GGA-PBEsol gives SnSi2N4 [Pm] a CBM effective mass of 0.39 m₀. GGA-PBE predicts that Ga3 K1 Na1 [I4/mmm, #139] (remark: doubtful: it includes the strain energy of another functional's geometry) has a formation energy from the elements of -0.1 eV/atom. LDA predicts that a 2D slab of Mo1 Se2 Te2 W1 [Cm, #8] (2-layer slab) has an ionization potential of 5.1 eV. PET-OMAD-S+D3(BJ) (machine-learned potential) gives Hg1 Se1 Te1 Zn1 [P3m1, #156] a cell volume per atom of 27 Å^3/atom. mBJ predicts that In3Al2AsP4 [P1] has a computed maximum gap around the Fermi energy of 1.921 eV and a computed HOMO-LUMO gap of 1.921 eV. GGA-PBEsol gives Ga-site Si (site 1 of 2) in defect chalcopyrite mercury gallium sulfide (biaxial ε_∥ = +1% on (001), 25% Si) a unit cell dimension a of 5.566 angstrom, a unit cell dimension c of 10.10 angstrom, an average of the 4 shortest interatomic distances from the doping site of 2.145 angstrom and a ΔV_atom/V_atom of -0.198 %. GGA-PBE gives a neutral Ni vacancy (site 2 of 2) in CoNiSi4 [Imma] (24-atom cell, from the pure elements) an energy of formation of 2.6 eV. PBE+D4 predicts that Al4 As3 B4 N4 P1 [P-6m2, #187] (remark: doubtful: it includes the strain energy of another functional's geometry) has a formation energy from the elements of -0.3 eV/atom. LDA gives Al-site Si (next to 3 As and 1 Sb) in Al2 As1 Sb1 [R3m, #160] (sublattice concentration 1/14) a ΔE_sub of 1.8 eV. LDA predicts that Cl1 I1 Ni1 [R3m, #160] has a bulk modulus B of 31 GPa. MACE-MPA-0 (machine-learned potential) gives O8 Sn1 Ti3 [P3m1, #156] (remark: doubtful: the cell and its end members may not have kept one structure) a formation energy referenced to the P63/mmc phases of TiO2 and SnO2 of -22.36 meV atom⁻¹. r²SCAN predicts that a neutral O vacancy (site 2 of 3) in Ba3Zr2O7 [I4/mmm] (24-atom cell) (remark: doubtful) has a net spin magnetic moment per cell of 0.000 Bohr magnetons. r2SCAN+D3(BJ) predicts that a 2D slab of Ga2 Se1 Te1 [P3m1, #156] (4-layer slab) has a computed VBM–CBM gap of 1.0 eV. In experiments on GaTe0.5Se0.5 (alloy, monoclinic, C2/m), the band gap is 1.8 eV (nanostructure, photoluminescence). MACE-MPA-0 (machine-learned potential) gives Ge1 O12 Si4 Sn1 [C2, #5] a shear sound speed (polycrystalline) of 3.168 km/s and a Debye temperature Θ_D from the average sound velocity of 427.6 K. GGA-PBE predicts that the (010) surface of YCoC2 [Amm2] (4.5 Å film) has an E_vac − E_F of 4.0 eV. GGA-PBEsol predicts that a neutral Pt monovacancy in PtBi2 (platinum dibismuthide) [I4/mmm, #139] (27 atoms per supercell) has an average nearest-neighbor outward relaxation at the defect site of 0.028 angstrom and a maximum change in position of a host atom of 0.187 angstrom.